Computed values

cubic Y2CuAl (Fm-3m, no. 225) was studied in rSCAN, where its calculated E_gap equals 0.00 eV. Zr4B2TeSe (P-6m2) (on the lattice of Zr4C2TeSe) was studied in AM05, where its calculated E_gap equals 0.00 eV. Within rMGGAC, Rb2ZrF6 (Fm-3m) is found to have a calculated E_gap of 8.04 eV. tetragonal Al3NP2 (P-4m2, no. 115) was studied in r²SCANh, where its calculated E_gap equals 1.26 eV. Cu2NiSiO4 (P2/m) (+1.6% uniaxial strain along [001]) was studied in LAK, where its calculated E_gap equals 1.74 eV. cubic Cu7Sn (Fm-3m, no. 225) was studied in HSE06, where its calculated E_gap equals 0.00 eV. Within ωB97X, rhombohedral Cd4PbSTe4 (R3m, no. 160) (in the Cd4HgSTe4 lattice) (remark: doubtful: the k-mesh, or the interpolation on it, may be too coarse) is found to have a calculated E_gap of 6.88 eV. tetragonal HfPdCuSi2 (I-4m2, no. 119) was studied in AM05, where its calculated E_gap equals 0.00 eV. In3Zn (Pm-3m) was studied in HSE06, where its calculated E_gap equals 0.00 eV. triclinic NbV2Fe3Ir3Ni3 (P-1, no. 2) was studied in r2SCAN (remark: doubtful), where its calculated E_gap equals 0.00 eV. hexagonal Pd2Ge (P-62m) (+3.6% shear strain between [0001] and [11-20]) was studied in HSE06, where its calculated E_gap equals 0.00 eV. Ti4SiGe3 (Cm) (on the lattice of Sn4SiGe3) was studied in r2SCAN, where its calculated E_gap equals 0.00 eV. Within r²SCAN0, tetragonal Ba2AsCl (P4/mmm, no. 123) is found to have a calculated E_gap of 1.11 eV. Ru4C2SSe (P-6m2) was studied in HSE03+SOC, where its calculated E_gap equals 0.00 eV. monoclinic LaAlTe2 (Pm, no. 6) (uniaxial strain ∥ [001]: -3.6%, transverse dimensions constant) was studied in HSE06, where its calculated E_gap equals 0.71 eV. Within LDA, hexagonal titanium arsenide (TiAs) (P63/mmc, no. 194) (at 7.5 GPa) is found to have a calculated E_gap of 0.00 eV. Within r2SCAN, tetragonal Al3BN2P2 (P-4m2, no. 115) ((001) plane strained biaxially by +2.4%) is found to have a calculated E_gap of 1.02 eV. ferroelectric LiNbO3 (R3c) was studied in evGW@r²SCAN, where its calculated E_gap equals 5.98 eV. When it is measured, the band gap is 3.76 eV (powder, diffuse reflectance). tetragonal ordered MgInBr0.5Cl2.5 (I4/mmm, no. 139) was studied in GAM, where its calculated E_gap equals 3.32 eV. Within rev-vdW-DF2, trigonal ScCu2YO4 (P-3m1, no. 164) (in the ScCu2InO4 lattice) is found to have a calculated E_gap of 2.50 eV. Hf2Sn (Cmmm) (+2% biaxial strain in the (100) plane, other dimensions held) was studied in r2SCAN, where its calculated E_gap equals 0.00 eV. Within PBEsol, rhombohedral Hg2Be3S4Se (R3m, no. 160) is found to have a calculated E_gap of 0.00 eV. Within GW (G₀W₀@HSE06), Ruddlesden-Popper barium orthostannate is found to have a calculated E_gap of 4.97 eV. BSi2Bi (I-42d) was studied in LAK, where its calculated E_gap equals 0.00 eV. Within r2SCAN, orthorhombic ZrSiC2 (Pmn21, no. 31) (in the TiSiC2 lattice) is found to have a calculated E_gap of 0.64 eV. orthorhombic Ca4OS3 (Pmn21, no. 31) (+2.4% shear deformation between [100] and [010]) was studied in PBEsol, where its calculated E_gap equals 2.81 eV. Within HISS+SOC, rhombohedral SrAg (R-3m, no. 166) is found to have a calculated E_gap of 0.00 eV. rhombohedral Al5N2P3 (R3m, no. 160) was studied in HSE06, where its calculated E_gap equals 0.64 eV. KRb2ScCl6 (R-3) was studied in revM11, where its calculated E_gap equals 10.98 eV. Within PBEsol, tetragonal LaPt2Cu2 (P4/mmm, no. 123) is found to have a calculated E_gap of 0.00 eV. trigonal HfSnS3Te (P3m1, no. 156) was studied in HSE06, where its calculated E_gap equals 0.00 eV. Within HSE12s+SOC, Ti4Ru3Ag (Pmmm) is found to have a calculated E_gap of 0.00 eV.